First-principles data

compound  symmetry  case  theory  volume per atom [Å³/atom]  experiment
FeCo  Fd-3m  -  DFT-r2SCAN  11.3  FeCo (Pm-3m): volume = 11.66 Å³/atom (diffraction)
CaFe2O4-type SrY2O4  -  -  DFT-HSE06  14.6  volume = 14.58 Å³/atom (diffraction)
orthorhombic perovskite BaPbO3  -  -  r²SCAN+rVV10  15.7  volume = 15.44 Å³/atom (diffraction)
cubic SrTiO3  -  -  DFT-r2SCAN  12.0  volume = 11.91 Å³/atom (diffraction)
CoTe2  P-3m1  -  r²SCAN+rVV10  22.5  CoTe2 (Pnnm): volume = 21.60 Å³/atom (diffraction)
Co16InSi15  Fm-3m  -  DFT-r2SCAN  10.8  -
CsCl-type OsSi  -  -  DFT (LDA)  12.4  OsSi (P213): volume = 13.22 Å³/atom (diffraction)
SrCu5Ga7  Imm2  -  DFT-r2SCAN  15.3  -
Ca12Be17O29  F-43m  -  DFT-r2SCAN  11.8  volume = 11.89 Å³/atom (diffraction)
Sr12Lu23InO48  Cm  -  DFT-r2SCAN  14.1  -
MgIr3  Imm2  -  DFT-r2SCAN  14.4  -
Ba4InO  Cmcm  -  rev-vdW-DF2  36.4  -
Si2(CN2)N2  C2  no spin  DFT-r2SCAN  12.9  -
Hf3P  P42/n  spin polarization neglected  DFT-r2SCAN  18.9  -
SrSc2Pt3  P4/mmm  -  DFT-r2SCAN  19.8  -
Ca2MgO3  P-3m1  -  DFT-HSE06  12.2  -